BaLi₂O₄Ti [I4̄2m, No. 121], uniaxial strain ε = +1.5% along [001] by HSE => theoretical minimum direct band gap 6.192 eV
As₃Ga₄InP₂ [R3m, No. 160] by GGA-PBEsol => volume 23 Å³/atom
Al₂CdGaZn [I4mm, No. 107] by LDA (remark: doubtful: it includes the strain energy of another functional's geometry) => E_f 0.1 eV/atom
Cd₄MgSe₃Te₂ [P1, No. 1] by r²SCAN (remark: doubtful: it includes the strain energy of another functional's geometry) => E_f -0.8 eV/atom
GaAl3As4 [P-43m], -1.5% biaxial strain in the (001) plane by GGA-PBEsol => energy difference ΔE with respect to the unstrained lattice 3.638 meV per atom, average in-plane normal stress (+ tensile, − compressive) -1.711 GPa
Ba₃CaCl₄Si₂Sr₂ [C2, No. 5] by HSE (remark: doubtful) => m_e* 0.47 mₑ
N₂Ru [Pnnm, No. 58], under 9 GPa by PBEsol+DMFT => maximum PM-phase persistent d-shell moment 0.109 μ_B, maximum instantaneous local moment of a d shell 1.462 μ_B, m*/m_band 1.165
As₃Ba₄BiCd₂ [Cm, No. 8] by MACE-MPA-0 (machine-learned potential) => E_f -0.9 eV/atom
La₂O₅Pd₂ [P4₂/m, No. 84] by r²SCAN50+SOC => theoretical E_g 6.6 eV
B₅N₃P₂ [Cm, No. 8] by PET-OMAD-S (machine-learned potential) => Hill shear modulus 67.62 GPa, Hill-averaged Young's modulus 174.8 GPa, VRH Poisson's ratio 0.293, longitudinal wave speed c_L in a polycrystal 9.341 km s⁻¹, transverse sound velocity v_t of the polycrystalline aggregate 5.056 km s⁻¹, Debye characteristic temperature from elastic data 781.8 K
CGe₃Si₂Sn₂ [Amm2, No. 38], under 4 GPa by r²SCAN => min. optical phonon freq. at Γ (imag. as negative) 44.94 cm^-1
Cl₄K₂O₂Ru [I4/mmm, No. 139] by LDA => E_f -1.5 eV/atom
MoNTi [P4/nmm, No. 129], with the lattice vectors of HfMoN by r²SCAN+SOC => density of states N(E) averaged over approximately E_F ± 0.2 eV 0.606 states/eV per atom
CaIO₆Tl [P312, No. 149], with the lattice vectors of BaTlO₆I by GGA-PBEsol => relative permittivity ε_r (electronic contribution, averaged over directions) 3.886, direction-averaged n(0) 1.971
Ba₄O₅Pb [I4, No. 79], +1% (001) biaxial strain by HISS+SOC => theoretical minimum direct band gap 4.128 eV
trigonal Se [P3₁21, No. 152], +0.8% (112̄0) biaxial strain by r²SCAN+rVV10 => volume 27 Å³/atom [measured: unstrained Se (P3121): volume 26.10 Å³/atom (diffraction)]
AlAs₂In₃P₂ [P3m1, No. 156], uniaxial strain ε = -1.5% along [11̄00] by HSE (remark: without LO-TO splitting) => highest Γ-point phonon frequency 382 cm^-1
Ga5In3N6As2 [P3m1] by HSE => E_f -0.1 eV/atom
Ni₂ScZr [Fm3̄m, No. 225] by PBEsol+DMFT => theoretical E_g 0.0 eV
AgIn₃Ni [P3m1, No. 156] by LDA => density of states N(E) averaged over approximately E_F ± 0.2 eV 0.233 states/eV per atom
Cu2ZnAl [Fm-3m], on the lattice of Ir2ZnAl by HSE => theoretical E_g 0.0 eV
Al₂GaInSb₄ [Amm2, No. 38] by LAK (remark: doubtful: it includes the strain energy of another functional's geometry) => E_f -0.3 eV/atom
InSc₂Zr [P4/mmm, No. 123], under biaxial strain of +2% in the (001) plane, other dimensions fixed by HSE => density of states N(E) averaged over approximately E_F ± 0.2 eV 0.741 states/eV per atom, average electron speed at the Fermi level 3.863 10⁵ m/s, energy difference ΔE with respect to the unstrained lattice 9.371 meV per atom, average in-plane normal stress (+ tensile, − compressive) 3.013 GPa
CoCu₂NPd [P4/mmm, No. 123] by WC => density of states N(E) averaged over approximately E_F ± 0.2 eV 0.713 states/eV per atom, spin polarisation near the Fermi level -68.94 %, largest atomic spin magnetic moment 1.367 μ_B